PBEsol run on half-Heusler PtHfGe in F-43m, under uniaxial strain of +3.6% in the [001] direction, other dimensions fixed (remark: without LO-TO splitting) finished: highest Γ-point phonon frequency = 175 1/cm
PET-OMat-S (machine-learned potential) run on SnTi2C in R3m (remark: without LO-TO splitting) finished: highest Γ-point phonon frequency = 605 1/cm
PET-OMat-S (machine-learned potential) run on VMn3Sn2C2 in P3m1, on the lattice of VMn3Ga2C2 (remark: without LO-TO splitting) finished: highest Γ-point phonon frequency = 724 1/cm
r2SCAN run on Al5P3Sb2 in R3m, -3% biaxial strain in the (10-10) plane (remark: without LO-TO splitting) finished: highest Γ-point phonon frequency = 473 1/cm
r²SCAN+D3(BJ) run on AsTeBr in P63mc (remark: without LO-TO splitting) finished: highest Γ-point phonon frequency = 244 1/cm
PBEsol run on ordered PbCdS1.5Te0.5 in Pm, under uniaxial strain of +4.5% in the [010] direction, other dimensions fixed (remark: without LO-TO splitting) finished: highest Γ-point phonon frequency = 273 1/cm
vdW-DF3-opt2 run on BaCaZnBi2 in Cmc21, +1% biaxial strain in the (001) plane (remark: without LO-TO splitting) finished: highest Γ-point phonon frequency = 214 1/cm
HSE06 run on Zn2ScNO2 in Cmc21, on the lattice of Zn2GaNO2 (remark: without LO-TO splitting) finished: highest Γ-point phonon frequency = 676 1/cm
PBEsol run on SnCdAuCuTe4 in I-4 (remark: without LO-TO splitting) finished: highest Γ-point phonon frequency = 178 1/cm
PET-OMAD-S (machine-learned potential) run on SnIrCa in P4/nmm, pressure: 6 GPa (remark: without LO-TO splitting) finished: highest Γ-point phonon frequency = 231 1/cm
r²SCAN+D3(BJ) run on TiTe3 in P21/m, pressure: 4 GPa (remark: without LO-TO splitting) finished: highest Γ-point phonon frequency = 276 1/cm
r2SCAN run on ordered In0.2Al0.8P in Imm2 (remark: without LO-TO splitting) finished: highest Γ-point phonon frequency = 451 1/cm
PBEsol run on BGaAlP3 in P3m1 (remark: without LO-TO splitting) finished: highest Γ-point phonon frequency = 718 1/cm
PBEsol run on MgSn4S5 in R-3m (remark: without LO-TO splitting) finished: highest Γ-point phonon frequency = 268 1/cm
HSE06 run on ordered Ga0.75Al0.25N in R3m, under uniaxial strain of +1.6% in the [11-20] direction (remark: without LO-TO splitting) finished: highest Γ-point phonon frequency = 792 1/cm
r²SCAN+D3(BJ) run on AlSeH in P1 (remark: doubtful: the differences between the cells may be largely numerical noise or rounding; without LO-TO splitting) finished: highest Γ-point phonon frequency = 4363 1/cm
PBEsol run on C in Fd-3m, +1.2% biaxial strain in the (110) plane (remark: without LO-TO splitting) finished: highest Γ-point phonon frequency = 1300 1/cm; vs measured: unstrained C (diamond, Fd-3m): highest zone-centre phonon 1331 cm⁻¹ (Raman)
SevenNet-0 (machine-learned potential) run on Mn2Ge in P63/mmc, +0.5% biaxial strain in the (0001) plane (remark: without LO-TO splitting) finished: highest Γ-point phonon frequency = 223 1/cm
PBEsol run on Cu4NaP3 in R-3m (remark: without LO-TO splitting) finished: highest Γ-point phonon frequency = 338 1/cm
PBEsol run on Ag4ScY in C2/m (remark: without LO-TO splitting) finished: highest Γ-point phonon frequency = 225 1/cm
r2SCAN run on AgBa2P in R3m (remark: without LO-TO splitting) finished: highest Γ-point phonon frequency = 200 1/cm
PET-OMat-S (machine-learned potential) run on CdPbSeTe in P3m1 (remark: without LO-TO splitting) finished: highest Γ-point phonon frequency = 146 1/cm
r2SCAN run on ScS2 in C2/m, on the lattice of LuS2 (remark: without LO-TO splitting) finished: highest Γ-point phonon frequency = 495 1/cm
PBEsol run on Zn2Be3Te5 in R3m (remark: without LO-TO splitting) finished: highest Γ-point phonon frequency = 494 1/cm
PBEsol run on Cu2Au2Ba3As4 in P-3m1 (remark: without LO-TO splitting) finished: highest Γ-point phonon frequency = 214 1/cm
Stillinger-Weber (force field) run on ZnS in R3m, biaxially strained by +4.5% in the (0001) plane, cell otherwise fixed (remark: without LO-TO splitting) finished: highest Γ-point phonon frequency = 435 1/cm; vs measured: unstrained ZnS (F-43m): highest zone-centre phonon 277 cm⁻¹ (Raman scattering at room temperature)
rVV10 run on GeSeS in P2/m, in the SiSeS lattice (remark: without LO-TO splitting) finished: highest Γ-point phonon frequency = 338 1/cm
PBEsol run on WPdPt in Cmcm, +1.2% biaxial strain in the (100) plane (remark: without LO-TO splitting) finished: highest Γ-point phonon frequency = 224 1/cm
r2SCAN run on Cd4BeS5 in I-4, pressure: 2 GPa (remark: without LO-TO splitting) finished: highest Γ-point phonon frequency = 508 1/cm
SG4 run on InAl2P2As in I-4m2 (remark: without LO-TO splitting) finished: highest Γ-point phonon frequency = 419 1/cm
MACE-MPA-0 (machine-learned potential) run on PtAu2 in Immm, in the Rh2Pt lattice (remark: without LO-TO splitting) finished: highest Γ-point phonon frequency = 191 1/cm
r2SCAN run on Al2SrC2 in P-3m1 (remark: without LO-TO splitting) finished: highest Γ-point phonon frequency = 581 1/cm